Calculated properties

Cu7Al (Fm-3m, No. 225) | SG4 | cell volume per atom: 11.7 Å³/atom
NbMoRuCo (F-43m, No. 216), uniaxially strained by -1.2% along [111] | SevenNet-0 (machine-learned potential) | cell volume per atom: 14.7 Å³/atom
HfAl2F8 (C2/m, No. 12), -1% biaxial strain parallel to (010) | HSE06 | cell volume per atom: 13.3 Å³/atom
HfNbCPb (P-3m1, No. 164) | SOGGA | cell volume per atom: 16.6 Å³/atom
TaPtSe3Te (Cm, No. 8) | SCAN+rVV10 | cell volume per atom: 23.6 Å³/atom
SiO2 (P6_322, No. 182) | r²SCAN | cell volume per atom: 15.8 Å³/atom [lab value: SiO2 (P3221): volume 13.03 Å³/atom (diffraction)]
In5PAs3Sb (Imm2, No. 44) | HSE12s+SOC | cell volume per atom: 29.0 Å³/atom
Sc2Zn5In (Amm2, No. 38) | MACE-MPA-0 (machine-learned potential) | cell volume per atom: 17.6 Å³/atom
Pb4H6Cl10Si4 (P-1), at 1.5 GPa | LDA | cell volume per atom: 20.2 Å³/atom
Ni7Zn (Fm-3m, No. 225) | PBEsol | cell volume per atom: 10.6 Å³/atom
TiMoCu4Ag2 (P-4m2, No. 115) | HSE06 | cell volume per atom: 15.3 Å³/atom
Tl2PbBr4 (C2/m, No. 12), uniaxially strained by -1.2% along [100] | mBEEF | cell volume per atom: 38.2 Å³/atom
SnZrTi2O8 (P422) | LAK | cell volume per atom: 10.7 Å³/atom
Ba4Sr6NiPd (Pmmm, No. 47) | MACE-MPA-0 (machine-learned potential) | cell volume per atom: 49.4 Å³/atom
Ta2W2Cu (I4/mmm, No. 139) | HSE06 | cell volume per atom: 16.0 Å³/atom
Al6GaP4As3 (R3m, No. 160) | GFN1-xTB (tight binding) | cell volume per atom: 21.7 Å³/atom
CH4N2O (Pnma, No. 62) | rVV10 (remark: doubtful: two programs disagree under rVV10) | cell volume per atom: 7.9 Å³/atom
Co4Rh5Zn (P4/mmm, No. 123), uniaxially strained by -1% along [100] | PBEsol | cell volume per atom: 12.2 Å³/atom
Bi3Se4 (R-3m), -3% biaxial strain in the (0001) plane | GFN1-xTB (tight binding) (remark: doubtful: it relaxed to a cell whose proportions differ from the given one's by over 8%) | cell volume per atom: 25.5 Å³/atom [lab value: unstrained Bi3Se4 (R-3m): volume 29.67 Å³/atom (diffraction)]
Li2PtH6 (Fm-3m, No. 225), uniaxially strained by +1% along [110] | vdW-DF-C09 | cell volume per atom: 8.1 Å³/atom
stannite-type Cu2ZnGeTe4, +1% biaxial strain parallel to (110) | r²SCAN | cell volume per atom: 27.5 Å³/atom
Pb5Se6 (R-3m, No. 166) | vdW-DF2 | cell volume per atom: 32.7 Å³/atom
LiScZr2O6 (R3, No. 146) | PBEsol | cell volume per atom: 11.8 Å³/atom
NiAu5In2 (Pmm2, No. 25) | r²SCAN | cell volume per atom: 17.5 Å³/atom